Computed values

## TaVSi in Pnma
PET-OMat-S (machine-learned potential) results
atomic volume: 14.7 Å^3/atom

## MgAu6Zn5 in Immm
DFT-HSE06 results
calculated band-gap energy: 0.00 eV

## AgAlO2 in P63/mmc
SCAN results
calculated widest band gap in the vicinity of the Fermi level: 1.846 eV
calculated gap between the highest occupied and lowest unoccupied levels: 1.846 eV
measured: AgAlO2 (Pna21): band gap = 2.95 eV (powder)

## Zr2WTiTe8 in P-1, Zr-site Sc (ScZr), 1/6 substitution
PET-MAD-S 1.6 (machine-learned potential) results
remark: doubtful: it includes the strain energy of another functional's geometry
substitution energy E_sub: -0.30 eV

## In3Sn5 in Pmmm
BEEF-vdW results
mean density of states in a window of roughly ±0.4 eV centred on EF: 0.526 states/eV per atom

## MnPdTe in R3m, Fe substituting for Mn, 1 in 8
DFT-PBEsol results
substitution energy E_sub: 0.89 eV

## ordered InP0.5As0.5 in Cc, neutral As-on-P antisite defect (AsP) (site 2 of 2), 32-site supercell
DFT-HSE06 results
calculated widest band gap in the vicinity of the Fermi level: 0.803 eV
calculated gap between the highest occupied and lowest unoccupied levels: 0.803 eV

## Ga3N2As in P3m1, neutral vacant N site (VN) (site 3 of 4), 36-site supercell
r2SCAN+SOC results
mean density of states in a window of roughly ±0.4 eV centred on EF: 0.137 states/eV per atom

## ZrICl in C2/m, sheet, layer number N = 1
optB86b-vdW results
calculated band-gap energy: 0.71 eV

## δ-Pd2Al3 in P-3m1
DFT (LDA) results
calculated band-gap energy: 0.00 eV

## ordered Cd0.5Hg0.5S in P3m1
TM results
calculated widest band gap in the vicinity of the Fermi level: 0.311 eV
calculated gap between the highest occupied and lowest unoccupied levels: 0.311 eV

## Sc2Bi2Sb2Te9 in Cm, sheet, layer number N = 1
HSE06+D3(BJ) results
calculated band-gap energy: 1.39 eV

## Hf4Fe, (100) film, about 12 Å thick, with Zr for the outermost Hf
DFT-HSE06 results
calculated band-gap energy: 0.00 eV

## diantimony pentaselenide in C2/m
r2SCAN+D3(BJ) results
atomic volume: 32.6 Å^3/atom

## ordered Mg0.5Hg0.25Zn0.25S in I-42m, Zn-site Sb (SbZn), 1/5 substitution
DFT-PBEsol results
remark: doubtful: the moment doesn't fit the electron count, so bands are partly filled on this k-mesh
net magnetic moment of the simulation cell (spin only): 0.750 μ_B
max. atomic spin moment ms: 0.128 μ_B

## AsS2 in C2
rVV10 results
atomic volume: 23.7 Å^3/atom

## angelellite (Fe4As2O11) in P-1
TM results
remark: not the ground state; doubtful: it includes the strain energy of another functional's geometry
formation energy: -1.24 eV per atom

## Ge4C(110) slab in C2/m, 14.4 Å thick film
BEEF-vdW results
remark: doubtful: it includes the strain energy of another functional's geometry
surface energy: 0.81 J m⁻²

## NiCuF6(11-20) slab in R-3, 9.7 Å thick film
DFT-HSE06 results
remark: doubtful: the run may have ended in a false, metastable or unconverged electronic or spin state
magnetic moment: 0.38 μB/atom

## RbMgSbBr6(11-20) slab in P312, 7.1 Å thick film
DFT-HSE06 results
surface energy: 0.07 J m⁻²

## TiNb in I4/mmm, (110) surface, 4.9 Å film
DFT-PBEsol results
work function φ: 3.57 eV

## CaMg6Cu6 in P6/mmm, neutral vacant Mg site (VMg) (12-fold site), 39-site supercell
DFT-PBEsol results
mean density of states in a window of roughly ±0.4 eV centred on EF: 0.406 states/eV per atom

## Sr8N4O in F-43m
vdW-DF-cx results
bulk elastic modulus: 47 GPa

## MnGaGe in P4/nmm, Hg substituting for Ga, 1 in 8
MACE-MPA-0 (machine-learned potential) results
substitution energy E_sub: 1.33 eV

## SrRhO6I in P312
DFT-HSE06 results
formation energy: -1.22 eV per atom

## Zr3S2Te4 in P3m1, Zr-site Bi (BiZr) (site 2 of 3), 1/12 substitution
TM results
mean density of states in a window of roughly ±0.4 eV centred on EF: 0.252 states/eV per atom

## La3Pt2NiZnSn2(010) slab in Amm2, 12.9 Å thick film
DFT-r2SCAN results
work function φ: 2.59 eV

## BeZn3Te4 in P-43m
DFT-PBEsol results
atomic volume: 26.4 Å^3/atom

## La2NiGeO6 in C2/m, Ge-site In (InGe), 1/4 substitution
DFT-r2SCAN results
remark: not the ground state
cell length a: 9.620 angstrom
unit cell dimension b: 5.486 angstrom
lattice parameter c: 5.581 angstrom
mean dopant–neighbour distance over the 6 closest atoms: 2.095 angstrom
relative change in mean atomic volume: 2.247 %

## ordered Si0.5Ge2.5N4 in Pm, neutral vacant Ge site (VGe) (site 3 of 5), 28-site supercell
HSEsol results
remark: doubtful
calculated widest band gap in the vicinity of the Fermi level: 1.337 eV

## Sn2BiTaO6 in R3, Sn-site Ga (GaSn) (site 2 of 2), 1/8 substitution
rVV10 results
substitution energy E_sub: 0.87 eV

## W3SnS7Se in P3m1, neutral W vacancy (site 2 of 3), 36-atom cell
rVV10 results
mean density of states in a window of roughly ±0.4 eV centred on EF: 0.128 states/eV per atom